Compound	Symmetry	Case	Theory	Remark	Volume [Å³/atom]	measured
Ca2CdIBr5	Cm, No. 8	-1.2% [010] uniaxial strain	rVV10	-	32	-
Ag3AsSe4	P-43m, No. 215	-	SevenNet-l3i5 (machine-learned potential)	-	27	-
CdHg2SeTe2	I-4m2, No. 119	-	PBEsol+SOC	-	32	-
Sr3Sc2Li2O5Se2	I4/mmm, No. 139	-	GGA-PBEsol	-	16	-
EuPtSn2Si	I4mm, No. 107	-	GGA-PBEsol	-	22	-
Ga4Al2BAs7	R3m, No. 160	-	r2SCAN meta-GGA	-	22	-
MgAgO2	Cmmm, No. 65	-	r2SCAN meta-GGA	-	11	-
TlVTe3	C222_1, No. 20	-	MACE-MPA-0 (machine-learned potential)	-	31	-
BiSbS2Br2	P-1	-	rVV10	-	28	-
Mo3SnS7Te	P3m1	-	r2SCAN+rVV10	-	20	-
SnZrI4Cl2	P-1	-	PET-OMAD-S (machine-learned potential)	-	36	-
Mg2Y	P6/mmm, No. 191	-	MACE-MPA-0 (machine-learned potential)	-	27	Mg2Y (P63/mmc): volume 25.47 Å³/atom (diffraction)
Mg4IrRhSn2	P-6m2	-	r2SCAN meta-GGA	-	19	-
TlIn3H4S4	P1, No. 1	-	MACE-MPA-0+D3(BJ) (machine-learned potential)	doubtful: it relaxed to a cell whose proportions differ from the given one's by over 8%	25	-
NaAlS2	I-4m2, No. 119	-	PET-MAD-S 1.6 (machine-learned potential)	-	20	-
rock-salt indium mononitride	-	+1.5% [110] uniaxial strain	MS-B86bl	-	13	unstrained InN (P63mc): volume 15.39 Å³/atom (diffraction)
AgGa3As2Te2	P-4m2	-	r2SCAN meta-GGA	-	27	-
V2IrC	R3m, No. 160	-0.5% [11-20] uniaxial strain	r2SCAN meta-GGA	-	11	-
In2CuAu	Amm2	-	rev-vdW-DF2	-	20	-
Mg2YCu2	I4/mmm	-	r2SCAN meta-GGA	-	19	-
K3NaC4N4	Fmm2, No. 42	-	GGA-PBEsol	-	20	-
Ba2N2Cl	C2/c	-	r2SCAN meta-GGA	-	24	-
BaCd2F6	Immm, No. 71	-	GGA-PBEsol	-	15	-
Ga2AlAsSb2	P3m1	+1.5% uniaxial strain along [0001]	BEEF-vdW	-	29	-
RuPt2	C2/m, No. 12	-	SevenNet-l3i5 (machine-learned potential)	-	15	-
YPdAu4	R3m	-	optB86b-vdW	-	19	-
Ga2AlB2P5	R3m	-	PET-OMat-S (machine-learned potential)	-	17	-
CsGaF4	P4/mmm	-	r2SCAN meta-GGA	-	16	-
MgGaAlO4	Imma, No. 74	-	r2SCAN+D3(BJ)	-	10	-
Ag3ScCl6	R-3	-	DFT-LDA	-	22	-
Ca3YAl8	P3m1	-	r2SCAN+SOC	-	21	-
In2Ga3BP6	Pmm2	-	GFN1-xTB (tight binding)	-	22	-